Simulation summary

## NaNbOF4 in Cc
r2SCAN+rVV10 results
computed Kane energy of the transition across the least direct gap: 0.07 eV

## NiPdZn2 in I4/mmm
DFT-PBEsol results
net moment: 0.00 μB per atom

## AcTh2 in I4/mmm
linear response in PBEsol results
electron-phonon coupling λ: 1.09

## orthorhombic SnSe in Pnma
r2SCAN+rVV10 results
hole mass in the heaviest direction: 0.93 mₑ
holes' distance to the next band at their edge: 0.51 eV
electrons' least distance to the next band, among the states near their edge: 0.64 eV
holes' least distance to the next band, among the states near their edge: 0.00 eV
greatest mass of either carrier in any direction: 0.93 mₑ
observed: hole mass = 0.2 m_e (orthorhombic Pnma (layered, black-phosphorus-like), Shubnikov-de Haas oscillations)

## NbICl4 in C2/c
derived from perturbation theory for the dielectric response (r2SCAN) results
largest principal refractive index: 2.52
largest principal Born charge of Nb: 8.07 e

## Ba2OsN4 in P2_1/m, temperature: 300
Boltzmann equation in PET-OMAD, on a structure that the potential relaxed and DFT didn't results
lattice thermal conductivity in its best direction at 300 K by the Boltzmann equation in a learned potential: 0.76 W/(m K)
lattice thermal conductivity in its worst direction at 300 K by the Boltzmann equation in a learned potential: 0.61 W/(m K)
ratio of the best direction's lattice thermal conductivity to the worst's at 300 K by the Boltzmann equation in a learned potential: 1.23
mean lattice thermal conductivity with one isotope of each element at 300 K by the Boltzmann equation in a learned potential: 0.71 W/(m K)
share of the heat-carrying phonons' scattering that is by four-phonon collisions at 300 K by the Boltzmann equation in a learned potential: 20 %
free path beyond which half of the heat is carried at 300 K by the Boltzmann equation in a learned potential: 4.1 nm

## Ba3PtTe2 in Immm
DFT-HSE06 results
computed band gap: 2.36 eV

## AlSeCl in P21/c
r2SCAN+rVV10 results
volume: 25.8 Å³ per atom

## CaAs9 in R-3m
DFT-r2SCAN results
density: 5.62 g/cm³
energy above competing phases: 234 meV/atom
cohesive energy: 2.83 eV/atom
states at Fermi level: 0.46 per eV per atom

## Tl2WO3(TeO3) in R3m
r2SCAN, static, by perturbation theory results
powder-averaged static d: 7.56 pm/V
largest static d for like polarisations: 9.84 pm/V

## Rb2BiReO6 in R3m
DFT-HSE06 results
computed band gap: 3.69 eV

## YPt2In in P6_3/mmc
DFT-PBEsol results
phonon-limited resistivity at 300 K along the best direction: 19.73 μΩ cm
ratio of the highest to the lowest resistivity by direction: 1.39
phonon-limited resistivity at 77 K by Ziman's formula: 4.32 μΩ cm
rise of the phonon-limited resistivity with temperature at 300 K: 0.35 % per K
Drude lifetime of the electrons at 300 K: 10.0 fs
plasma energy in PBEsol: 4.73 eV